Simulation summary

When RuMo2Se4 (P-1, #2) is calculated with r2SCAN, the hole effective mass mh* at 24° from [001] is 0.60 m_e, the effective hole mass 30° away from the [1−11] direction is 1.1 m_e and the effective hole mass 12° away from the [110] direction is 3.4 m_e. When Cr3SCl7 (P3m1, #156) is calculated with r2SCAN+U+rVV10, the hole effective mass in the ab plane is 6.9 m_e and the mh* along c is 20 m_e. We ran r2SCAN+rVV10 on KNa2AsS4 (I-42m, #121) and found that its hole effective mass in the ab plane is 2.3 m_e and its mh* along c is 1.7 m_e. We ran r2SCAN on CsPuNbO6 (Imma, #74) and found that its hole eff. mass (b direction) is 2.2 m_e and its hole effective mass along a is 8.4 m_e. When NaSmSiO4 (Pnma) is calculated with r2SCAN, the hole eff. mass (b direction) is 1.5 m_e and the mh* along c is 3.7 m_e. When Ba2SrSnSe4 (P2/m, #10) is calculated with r2SCAN+rVV10, the hole effective mass perpendicular to the ab plane is 0.61 m_e, the hole eff. mass (b direction) is 0.90 m_e and the hole effective mass along a is 1.1 m_e. We ran r2SCAN+U on NaCrVCl6 (P-31c, #163) and found that its hole effective mass in the ab plane is 33 m_e and its mh* along c is 29 m_e. We ran r2SCAN+rVV10 on Na2AlBr5 (Cmcm, #63) and found that its hole eff. mass (b direction) is 3.3 m_e, its hole effective mass along a is 6.8 m_e and its mh* along c is 17 m_e. We ran r2SCAN+rVV10 on 2H-MoSe2 and found that its hole effective mass in the ab plane is 0.84 m_e and its mh* along c is 1.2 m_e. As measured, MoSe2 (P63/mmc) has a hole mass of 0.6 m_e (monolayer, 80 K, micro-ARPES). We ran r2SCAN on GdCdSbO (P4/nmm) and found that its hole effective mass in the ab plane is 0.26 m_e and its mh* along c is 2.0 m_e. When Ca2NI (P63/mmc) is calculated with r2SCAN, the hole effective mass in the ab plane is 4.6 m_e and the mh* along c is 2.5 m_e. We ran r2SCAN on CaAl2TeO6 (C2/c, #15) and found that its effective hole mass 21° away from the [101] direction is 1.9 m_e, its hole eff. mass (b direction) is 4.3 m_e and its effective hole mass 11° away from the [10−1] direction is 6.8 m_e. When Cd4SiS6 (Cc, #9) is calculated with r2SCAN, the hole effective mass at 4° from the a axis is 1.1 m_e, the hole eff. mass (b direction) is 1.3 m_e and the m* of holes at 4° from the normal to (001) is 4.4 m_e. When Al(NH3)2Br3 (C2/m) is calculated with r2SCAN+rVV10, the hole eff. mass (b direction) is 1.5 m_e and the hole effective mass along a* is 1.8 m_e. When Zn2(TeO3)Br2 (Pccn) is calculated with r2SCAN+rVV10, the hole eff. mass (b direction) is 4.0 m_e, the hole effective mass along a is 8.8 m_e and the mh* along c is 20 m_e. We ran r2SCAN+U on FeCrF6 (R-3, #148) and found that its hole effective mass in the ab plane is 14 m_e and its mh* along c is 9.9 m_e. We ran r2SCAN+rVV10 on Rb2Y2TeSe3 (P3m1) and found that its hole effective mass in the ab plane is 0.48 m_e. When Ce2PuS6 (Immm, #71) is calculated with r2SCAN, the hole eff. mass (b direction) is 0.37 m_e, the mh* along c is 2.3 m_e and the hole effective mass along a is 3.5 m_e. When K2Li2PuO4 (C2/m, #12) is calculated with r2SCAN, the hole effective mass at 4° from the a axis is 9.7 m_e. When Sr2ScRuO6 (C2/m) is calculated with r2SCAN, the hole eff. mass (2° from bc-plane normal) is 1.9 m_e, the hole effective mass mh* at 2° from [001] is 3.8 m_e and the hole eff. mass (b direction) is 3.9 m_e. When RbTl2V3F12 (R-3m, #166) is calculated with r2SCAN+U, the hole effective mass in the ab plane is 4.2 m_e. We ran r2SCAN+rVV10 on BaLaAgTe3 (Cmcm, #63) and found that its hole effective mass along a is 0.59 m_e, its mh* along c is 0.74 m_e and its hole eff. mass (b direction) is 0.89 m_e. When Rb2OsO2Br4 (I4/mmm, #139) is calculated with r2SCAN+rVV10, the hole effective mass in the ab plane is 1.5 m_e. We ran r2SCAN+rVV10 on C26H10F2N4Se2 (P-1, #2) and found that its effective hole mass at 4 degrees from the direction perpendicular to the a–c plane is 1.8 m_e, its hole effective mass mh* at 6° from [001] is 4.9 m_e and its hole effective mass at 4° from the a axis is 29 m_e.